Calculated properties

Within MACE-MPA-0 (machine-learned potential), AsMnPV [P3m1, #156] is found to have a second-order elastic constant C44 of 165.4 GPa, a Poisson's ratio from the Hill-averaged bulk and shear moduli of 0.214, a speed of sound (longitudinal, polycrystalline) of 6.123 km s⁻¹, a polycrystalline shear wave velocity of 3.692 km s⁻¹ and a Debye temperature from elastic wave velocities of 506.1 K.
open-framework silicon (Si24) (biaxial ε∥ = -1.5%, (001) plane) was studied in spline MEAM (force field) (remark: without LO-TO splitting), where its highest phonon wavenumber at q = 0 (without LO–TO splitting) equals 614 cm⁻¹. As measured, unstrained Si (diamond cubic, Fd-3m) has a highest zone-centre phonon of 520 cm⁻¹ (single crystal, micro-Raman).
As2NaSn2 [R-3m, #166] (P = 3 GPa) was studied in PBE, where its average volume per atom equals 25.0 A^3/atom. When As2NaSn2 (R-3m) at ambient pressure is measured, the volume is 25.55 Å³/atom (diffraction).
Within PBE, ZrNb7N8 [C2/m] (+1% biaxial strain in the (010) plane) is found to have a DOS within ~0.4 eV of EF of 0.384 states/eV per atom, a total energy per atom referenced to zero strain of 3.212 meV atom⁻¹ and a mean in-plane stress σ∥ (positive = tensile) of 4.707 GPa.
Within PET-MAD-S 1.6 (machine-learned potential), GeSi3Zr4 [P2/m, #10] is found to have a frequency of the lowest Γ-point optical mode (negative values denote imaginary frequencies) of -134.2 cm⁻¹.
Within PBE, HfO6Zr2 [P-3m1, #164] (P = 7.5 GPa) is found to have a frequency of the lowest Γ-point optical mode (negative values denote imaginary frequencies) of 96.32 cm⁻¹.
CuGe2N3 [Cmc2_1, #36] (biaxial ε∥ = -1.6%, (001) plane) was studied in revPBE+D3(BJ), where its calculated E_gap equals 0.00 eV.
Bi3Sc2Tl [P-6m2, #187] was studied in PBEsol, where its DOS within ~0.2 eV of EF equals 0.644 states/eV per atom.